Computed values

When Sn substituting for As (site 1 of 3) in Ba2AuCu3As4 in C222 (1 in 12) is calculated with r²SCAN+SOC (remark: doubtful: it includes the strain energy of another functional's geometry), the energy of substitution is 0.51 eV.
When the (110) surface of scandium zirconium phosphide ScZrP2 in No. 123 (7.9-Å-thick slab) is calculated with HSE06, the workfunction is 3.59 eV.
We ran HSE06+D3 on a sheet of MoSSe in Pnnm (2 layers) and found that its calculated E_g is 1.93 eV. Experimentally, MoSSe (Janus 1H monolayer, P3m1) has an optical gap of 1.75 eV (monolayer, 77 K, photoluminescence).
We ran r2SCAN on the (110) surface of Ba2Rh intermetallic in No. 136 (10.1-Å-thick slab) and found that its mean nearest-neighbor separation is 2.897 angstrom, its film thickness t from the outermost nuclear positions is 9.242 angstrom and its min. internuclear distance is 2.711 angstrom.
We ran LDA on the cesium potassium molybdenum chloride Cs2KMoCl6 in No. 225 and found that its cell volume per atom is 27.9 Å³ per atom.
We ran LDA on a neutral Te vacancy defect (Vac_Te) (site 1 of 3) in yttrium indium telluride Y6InTe5 in No. 12 (36-atom supercell, elemental reference states) (remark: doubtful: it includes the strain energy of another functional's geometry) and found that its defect formation enthalpy ΔH_f is 4.26 eV.
We ran LDA on SbSe in No. 12 and found that its cell volume per atom is 26.8 Å³ per atom.
We ran HSE06 on the (110) surface of AuCu4 intermetallic in No. 87 (12.4-Å-thick slab) and found that its calculated E_g is 0.00 eV.
We ran HSE06 on the (010) surface of IrNi5 in Amm2 (7.6 Å film) and found that its density of electronic states g(E) within roughly 0.2 eV on either side of the Fermi level is 0.219 states/eV per atom, its spin polarisation near the Fermi level is 2.98 % and its maximum spin magnetic moment on a single atom is 1.260 μ_B.
We ran r2SCAN on In incorporated on the Hf sublattice (In_Hf) in cotunnite hafnium oxide in No. 62 (1/8 substitution) and found that its calculated widest band gap in the vicinity of the Fermi level is 4.013 eV and its calculated E_LUMO − E_HOMO is 0.000 eV. In the lab, undoped HfO2 (amorphous) shows a band gap of 5.7 eV (electron energy loss spectroscopy).
When the (110) surface of MgScZrIr intermetallic in No. 216 (4.7-Å-thick slab) is calculated with PBEsol, the workfunction is 3.83 eV.
We ran PBEsol on the (001) surface of ZnVO3 in P-1 (10.0 Å film) and found that its maximum spin magnetic moment on a single atom is 0.814 μ_B.
When MnIr3 intermetallic in No. 194 is calculated with SCAN+rVV10 (remark: not the ground state), the cell volume per atom is 13.1 Å³ per atom.
When the (100) surface of Zn7Al intermetallic in No. 139 (3.9-Å-thick slab) is calculated with HISS, the calculated E_g is 0.00 eV.
We ran HISS on the (100) surface of cesium thallium chloride Cs2Tl3Cl5 in No. 12 (20.0-Å-thick slab) and found that its calculated E_g is 4.11 eV.
We ran r2SCAN on Sc4CS3 in I4/mmm and found that its ΔE_f is -1.84 eV atom⁻¹.
When As incorporated on the N sublattice (As_N) (next to 2 Sc and 3 Y) in yttrium scandium nitride YSc2N3 in No. 63 (1/18 substitution) is calculated with MACE-MPA-0 (machine-learned potential), the energy of substitution is 3.28 eV.
When Cd incorporated on the Sb sublattice (Cd_Sb) (3-fold site) in Sb4Te3 in No. 166 (1/16 substitution) is calculated with r2SCAN (remark: doubtful: it includes the strain energy of another functional's geometry), the energy of substitution is 0.48 eV.
When Bi substituting for Cd (next to 4 Se) in MgCd4S3Se2 in Cm (1 in 12) is calculated with r2SCAN, the lattice constant a is 7.246 angstrom, the unit-cell parameter b is 4.204 angstrom, the cell length c is 17.61 angstrom, the mean distance between the dopant and its 4 nearest neighbours is 2.915 angstrom and the relative change in volume per atom is 1.619 %.
When a neutral Si-on-C antisite defect (Si_C) (site 3 of 3) in silicon carbide in No. 44 (30-atom host supercell) is calculated with GFN1-xTB (tight binding), the density of electronic states g(E) within roughly 0.4 eV on either side of the Fermi level is 0.152 states/eV per atom.
We ran LDA on a neutral Ni-on-Fe antisite in FeCoNiAl in F-43m (32-atom cell, from the pure elements) (remark: doubtful: it includes the strain energy of another functional's geometry) and found that its defect formation enthalpy ΔH_f is -0.12 eV.
When a neutral Au vacancy defect (Vac_Au) (12-fold site) in NiAu3 intermetallic in No. 123 (32-atom host supercell) is calculated with r2SCAN (remark: doubtful: the average over energy may be far from the value at the Fermi level itself, and can even change the other way), the density of electronic states g(E) within roughly 0.4 eV on either side of the Fermi level is 0.978 states/eV per atom.
We ran mBEEF on Zr incorporated on the Hf sublattice (Zr_Hf) in MgHfBi intermetallic in No. 139 (1/10 substitution) and found that its density of electronic states g(E) within roughly 0.4 eV on either side of the Fermi level is 0.431 states/eV per atom.
We ran MACE-MPA-0 (machine-learned potential) on a neutral vanadium-on-Hf antisite defect (site 2 of 2) in hafnium vanadium carbide Hf4VC5 in No. 166 (30-atom supercell, elemental reference states) and found that its defect formation enthalpy ΔH_f is 1.67 eV.
We ran r²SCAN+rVV10 on TiCo intermetallic in No. 62 and found that its ΔE_f is -0.25 eV atom⁻¹. In the lab, TiCo (Pm-3m) shows a formation enthalpy of -82.6 kJ/mol (298 K, direct synthesis calorimetry).
When TaPt2 intermetallic in No. 62 is calculated with EAM (force field) (remark: doubtful: it relaxed to a cell whose proportions differ from the given one's by over 8%), the G_VRH is 34.27 GPa, the E_VRH is 96.42 GPa, the ν_H is 0.407, the polycrystalline longitudinal sound velocity is 3.372 km s⁻¹, the transverse elastic wave velocity in the polycrystal is 1.336 km s⁻¹ and the Debye temperature Θ_D from the average sound velocity is 177.1 K.
We ran EV93 on a neutral In-on-Se antisite defect (In_Se) (site 7 of 8) in ordered In0.875Ga0.125Se in No. 156 (48-atom host supercell) (remark: doubtful) and found that its net spin magnetisation per cell is 0.375 μ_B and its maximum spin magnetic moment on a single atom is 0.024 μ_B.
We ran PBEsol+DMFT on LaCrS3 in Pnma and found that its largest lasting magnetic moment of any d shell in the paramagnetic regime is 3.116 μ_B and its largest instantaneous d-electron local moment is 3.329 μ_B.
We ran PET-OMat-S (machine-learned potential) on Bi substituting for Sb (site 3 of 3) in Mo2Sb3 in C2/m (1 in 18) and found that its energy of substitution is 0.70 eV.
We ran HSE06 on the (110) surface of V2CoPd intermetallic in No. 123 (5.5-Å-thick slab) (remark: doubtful: it includes the strain energy of another functional's geometry) and found that its surface formation energy is 2.42 J m-2.
When the (101) surface of Ru2Al3 intermetallic in No. 139 (6.0-Å-thick slab) is calculated with BLYP, the workfunction is 3.47 eV.
When Ru incorporated on the Fe sublattice (Ru_Fe) (next to 6 Fe and 2 Mn) in MnFe4Co2 intermetallic in No. 42 (25% Ru doping) is calculated with GAM, the density of electronic states g(E) within roughly 0.4 eV on either side of the Fermi level is 1.004 states/eV per atom, the spin polarisation near the Fermi level is -35.36 %, the net spin magnetisation per cell is 14.15 μ_B and the maximum spin magnetic moment on a single atom is 2.792 μ_B.